GaSb, doped with 10^20.02 cm⁻³ Zn, grown at 700 °C with anion share 0.65 and 10^−1 bar of hydrogen, annealed at 400 °C was studied in r2SCAN (remark: in holes, at the solubility limit), where its log10 of the maximum achievable doping in cm⁻³ equals 20.79.

indium oxybromide (InOBr) in #59 was studied in r2SCAN+rVV10, where its D_calc equals 5.49 g/cc, its E_hull (compound itself excluded from the hull) equals -2 meV per atom and its cohesive energy per atom equals 3.84 eV per atom.

Within r2SCAN, potassium molybdate (K2MoO4) in #12 is found to have a D_calc of 3.12 g/cc and a cohesive energy per atom of 4.95 eV per atom. When it is measured, the density is 3.105 g/cm³ (monoclinic, X-ray powder diffraction).

Within r2SCAN+rVV10, Ba2InN in #63 is found to have a mean atomic volume of 29.5 A^3/atom.

F10Mg3Zn2 in #12 was studied in r2SCAN, with faces that a learned potential relaxed and DFT didn't, where its energy of formation of a 5 nm nanocrystal based on surface slabs optimised with an ML potential instead of DFT equals -3.255 eV per atom.

Nb-doped MoS2 (10^19.5 cm⁻³) grown at 1100 °C with an anion share of 0.85 was studied in HSE06 defect energies in mass action, where its decimal logarithm of the hole number density per cubic centimetre equals 18.40 and its dopant supersaturation equals -0.836 eV.

Within r2SCAN, CoCuO2 delafossite is found to have a mean atomic volume of 9.8 A^3/atom. In experiments on it, the volume is 10.05 Å³/atom (diffraction).

the BrClNb (100) surface in #216 was studied in r2SCAN+rVV10, where its semilocal ionization energy equals 4.30 eV and its semilocal EA equals 2.54 eV.